Computed values

According to PBE, a (010)-oriented surface of PtPdSi₂ in #31 (11.1 Å thick) has a density of states within about 0.2 eV of the Fermi level of 0.326 states/eV per atom.
According to MACE-MPA-0 (machine-learned potential), a neutral Ir vacancy (V_Ir) in B2 AlIr (Ir-rich environment, 32 atoms per supercell) has a formation energy of 1.65 eV.
At the PBEsol level, Si₃Ge₅ in #215 shows a density of 4.298 g/cm³, a mean distance to the nearest neighbour of 2.408 Å, a lattice constant a of 5.571 Å, a mean distance from Ge to its 4 nearest neighbours of 2.418 Å and a mean distance from Si to its 4 nearest neighbours of 2.403 Å.
At the PBEsol level, the (10-11) surface of LaCu2 in P6/mmm (10.5 Å film) shows a surface energy of 1.00 J/m2.
According to PBE, a (100)-oriented surface of BiVO₄ in #125 (8.4 Å thick) (remark: doubtful: it includes the strain energy of another functional's geometry) has a surface energy of 0.16 J/m2.
According to PBEsol, BaSrZrSnO₆ in #216 (remark: doubtful: the cell and its end members may not have kept one structure) has an energy of mixing from Ba2ZrSnO6 and Sr2ZrSnO6 in the Fm-3m structure of 3.592 meV/atom.
According to SevenNet-l3i5 (machine-learned potential), 1T-PtSe₂ in #164 (remark: doubtful: it includes the strain energy of another functional's geometry) has a formation energy of -0.36 eV/atom.
At the PBEsol level, Ag₂CaNI in #123 (remark: doubtful) shows a volume of 19.5 Å³/atom.
According to HSE06, SiC in #156 has a calculated widest gap near the Fermi level of 2.724 eV and a calculated gap between filled and empty levels of 2.724 eV. In the lab, SiC (phase not stated) shows a band gap of 2.86 eV (298 K, one of two polymorphs).
According to MACE-MPA-0 (machine-learned potential), Bi substituting for Hf in Hf2CN in P-3m1 (1 in 18) has a substitution energy of 6.80 eV.
According to LDA, the (11-20) surface of GaAlN2 in R3m (9.4 Å film) has an ionization energy of 5.91 eV.
At the PET-OMat-S (machine-learned potential) level, a (110)-oriented surface of zinc blende SiGe in #216 (hydrogen-terminated film, 9.8 Å thick) shows a surface energy relative to the bulk and H2 molecules of 0.157 J/m².
At the MACE-MPA-0 (machine-learned potential) level, a (010)-oriented surface of RbRu₂Ge₂ in #70 (8.0 Å thick) shows a surface energy of 1.05 J/m2.
According to PBEsol, a (010)-oriented surface of γ-Y₂Si₂O₇ (5.4 Å thick) has an electron affinity of 2.52 eV.
At the PBEsol level, a neutral Zr antisite on the Ge site (Zr_Ge) (site 2 of 2) in HfZrGe₂O₈ in #82 (24-atom host supercell, chemical potentials taken from the elemental phases) shows a formation energy of -4.53 eV.
According to PBEsol, Pt substituting for Li (3-fold site) in Li2HfWO6 in R3 (1 in 8) has a net spin moment of the cell of 1 μB and a largest spin moment on one atom of 0.722 μB.
According to rev-vdW-DF2, a S dopant on an I site (S_I) in BiSeI in #62 (1 out of 8) has a substitution energy of 1.85 eV.
According to PBE0@PBE, GaAl₂N₃ in #8 has a calculated band gap of 5.14 eV. Measurements on GaAl2N3 (alloy, P63mc) find a band gap of 4.87 eV (film, optical transmittance and reflectance).
According to PBEsol, FeSc₂S₄ in #227 has a largest spin moment on one atom of 3.271 μB.
According to r2SCAN+D3(BJ), a two-dimensional structure of InTe in #160 (3-layer) has a mean electron effective mass of 0.32 m_e.
According to PBEsol, a Te dopant on an As site (Te_As) in B₂NAs in #115 (1 out of 8) (remark: doubtful: it includes the strain energy of another functional's geometry) has a substitution energy of 3.62 eV.
At the PET-OMat-S (machine-learned potential) level, Ga₂Al₂Bi₃As in #42 shows a formation energy of -0.02 eV/atom.
At the r2SCAN+rVV10 level, a neutral Te antisite on the Sn site (Te_Sn) in SnSb₂Te₄ in #166 (28 atoms/cell) shows a mean outward shift of the defect site's first shell of neighbours of 0.055 Å and a largest shift of a host atom of 0.106 Å.
According to SevenNet-l3i5 (machine-learned potential), a neutral Ge-on-Sn antisite (next to 4 Ge) in SnSiGe2 in P3m1 (32-atom cell, from the pure elements) has a formation energy of -0.06 eV.
According to r2SCAN, a Cd dopant on an Al site (Cd_Al) in NbWAlC in #186 (1 out of 8) has a substitution energy of 1.09 eV.
At the revTPSS level, Na₃TaNb₂O₉ in #38 (remark: doubtful: it includes the strain energy of another functional's geometry) shows a formation energy of -2.41 eV/atom.
According to AM05, Bi substituting for Cd in CdHgSSe in R3m (1 in 7) (remark: doubtful: it includes the strain energy of another functional's geometry) has a substitution energy of 1.60 eV.
At the optB88-vdW level, a neutral Hf vacancy (V_Hf) in Hf₃SnSe₈ in #164 (36-atom host supercell, chemical potentials taken from the elemental phases) (remark: doubtful: it includes the strain energy of another functional's geometry) shows a formation energy of 7.01 eV.
According to PBEsol, the (110) surface of TiTaSi4 in F222 (6.2 Å film) has a density of states within about 0.2 eV of the Fermi level of 0.660 states/eV per atom.
According to PBE, a F dopant on a C site (F_C) (site 2 of 2) in ε-W₂C (1 out of 9) has a density of states within about 0.4 eV of the Fermi level of 0.501 states/eV per atom.
At the LDA level, monoclinic InGaO₃ (remark: doubtful: it includes the strain energy of another functional's geometry) shows a formation energy of -2.04 eV/atom.
According to PW91, Be₅Au in #216 has a density of states within about 0.4 eV of the Fermi level of 0.150 states/eV per atom.